Within PBE, a Mn atom occupying a Mg lattice site (MnMg) (site 2 of 2) in Mg₃FeB₈ [Cmmm, orthorhombic] (1 of 6 replaced) is found to have a DOS within ~0.4 eV of EF of 0.319 states/eV per atom, a spin polarization around the Fermi energy of -2.11 %, a cell spin magnetic moment of 6.008 μB and a largest single-site spin moment (m_max) of 2.412 μB. In the lab, ZnS (phase not stated) shows an ionisation energy of 7.5 eV. The (112̄0) surface of 15R-ZnS (7.7 Å thick film) was studied in PBE+D3(BJ), where its ionization potential (IP) equals 6.07 eV. Within PBE, a Fe substitutional (FeMo) in Mo (doped with 3.12% iron) is found to have a lattice parameter a of 3.155 Å, a mean dopant-site bond length (CN = 8) of 2.730 Å and a relative variation of the volume per atom of -0.719 %. I substituting for Se (site 2 of 2) in PtPdSe4 [P21/c] (1 in 16) was studied in rev-vdW-DF2 (remark: doubtful: the moment doesn't fit the electron count, so bands are partly filled on this k-mesh), where its calculated energy gap between occupied and unoccupied states equals 0.000 eV. In experiments on Al (Fm-3m), the volume is 16.41 Å³/atom (diffraction). Within EAM (force field), Al is found to have a cell volume per atom of 16.6 Å³ per atom. A sheet of FePTe₃ was studied in rVV10, where its electron affinity χ equals 4.82 eV. A neutral C vacancy (VC) (site 1 of 4) in GeSi₄C₄Sn [P3m1, trigonal] (simulation box of 30 atoms) was studied in r2SCAN, where its mean outward displacement of first-shell atoms from the defect site equals -0.259 Å and its max. displacement of host atoms equals 1.410 Å. Within HSE06@PBE, the (100) surface of matlockite-type LaOCl (8.3 Å thick film) is found to have a calculated band-gap energy of 6.13 eV. Within SevenNet-l3i5 (machine-learned potential), the (001) surface of YIn₂N₃ [Immm, orthorhombic] (10.0 Å thick film) is found to have a surface energy of 1.65 J/m2. The (110) surface of ScAg₂Al [Fm3̄m, cubic] (6.9 Å thick film) was studied in PBEsol, where its vacuum work function equals 4.05 eV. Within r2SCAN, a Zr atom occupying a Nb lattice site (ZrNb) (site 1 of 3) in TaNbP₂ [Cm, monoclinic] (1 of 9 replaced) is found to have a DOS within ~0.4 eV of EF of 0.217 states/eV per atom. Within PBE, the (112̄0) surface of Pb₂SnS₂Se [P3m1, trigonal] (8.5 Å thick film) is found to have a surface energy of 0.19 J/m2. Within TPSS, RuCoNiAl₃ [P3m1, trigonal] is found to have a DOS within ~0.4 eV of EF of 0.394 states/eV per atom. Within LDA, the (112̄0) surface of SiGe [P3̄m1, trigonal] (11.9 Å thick hydrogen-passivated film) is found to have a calculated Eg (direct) of 0.921 eV. Ag₂Cr₃Se₅STe [P31m, trigonal] was studied in PBEsol, where its cell volume per atom equals 18.6 Å³ per atom. In experiments on CsI (Pm-3m), the volume is 47.62 Å³/atom (diffraction). Within PET-OMAD-S (machine-learned potential), B2 CsI is found to have a cell volume per atom of 45.6 Å³ per atom. In the lab, CaRuO3 (Pnma) shows a volume of 11.29 Å³/atom (diffraction). Within PBEsol, CaRuO3 [I4/mcm] is found to have a cell volume per atom of 11.3 Å³ per atom. A (010) film of Ni₂GeSi (with a thickness of about 12 Å, orientation given in the ordered crystal's own axes) was studied in r2SCAN, where its vacuum work function equals 4.41 eV. Within MACE-MPA-0 (machine-learned potential), a neutral native Sn interstitial (Snᵢ) in tetragonal SnO (O-rich environment, 32 atoms per supercell) (remark: doubtful: it includes the strain energy of another functional's geometry) is found to have a formation enthalpy of 6.29 eV. A neutral native N interstitial (Nᵢ) in In₃NAsSb [P3m1, trigonal] (vs. pure elements, 24 atoms/cell) was studied in PBE+D3 (remark: doubtful: it includes the strain energy of another functional's geometry), where its formation enthalpy equals 0.53 eV. The (112̄0) surface of NiTeSe [P3m1, trigonal] (7.4 Å thick film) was studied in r²SCAN+rVV10, where its vacuum work function equals 4.90 eV. Within PBE, a sheet of V₂ClF₂Br₃ (remark: doubtful: the cell and its end members may not have kept one structure) is found to have a ΔE_mix vs. isostructural 2D V₂Cl₃Br₃ and 2D V₂F₃Br₃ of -13.06 meV per atom. Within PET-MAD-S 1.6 (machine-learned potential), the (11-20) surface of Ti2C [R-3m] (6.2 Å film) is found to have a surface energy of 3.18 J/m2. The (100) surface of alpha-WP₂ (14.9 Å thick film) was studied in PBE, where its DOS within ~0.2 eV of EF equals 0.442 states/eV per atom.